Ti6CuAlGa (space group P-6, hexagonal) by PET-MAD-S 1.6 (machine-learned potential) -> polycrystalline shear modulus in the Voigt-Reuss-Hill approximation 58.43 GPa, Young's modulus (Voigt–Reuss–Hill average) 149.6 GPa, max. Γ phonon freq. (computed cell) 369.2 cm⁻¹, Ti6CuGa2–Ti6CuAl2 mixing energy (P-62m endmembers as reference) -0.374 meV atom⁻¹, νH 0.280, polycrystalline longitudinal elastic wave velocity vl 6.141 km s⁻¹
ReSeTe, atomically thin sheet by HISS+SOC -> valence band maximum below the vacuum level 5.44 eV
BiInSe3 (space group Pnma, orthorhombic), (100)-oriented surface, 4.9 Å slab by DFT-HSE06 -> calculated VBM–CBM gap 1.28 eV; vs experimental value: BiInSe3 (alloy, R-3m): band gap = 0.85 eV (film, optical)
MnCo3PtNi3 (space group Pmm2), Pd substituting for Pt, 1 in 4 by DFT-r2SCAN -> ΔE_sub 0.52 eV
BaSrGe3 (space group C2/c), Bi substituting for Ge (site 2 of 3), 1 in 18 by DFT-HSE06 -> ΔE_sub -0.19 eV
InSn2 (space group I4/mmm, tetragonal), (001)-oriented surface, 7.4 Å slab by r2SCAN+rVV10+SOC (remark: doubtful) -> DOS near EF (about ±0.2 eV) 0.674 states/eV per atom
AgAu7CuSn2 (space group Cm, monoclinic) by HSEsol -> DOS near EF (about ±0.4 eV) 0.261 states/eV per atom
Ge3N4, (0001) film, about 8 Å thick by DFT-HSE06 -> calculated VBM–CBM gap 1.97 eV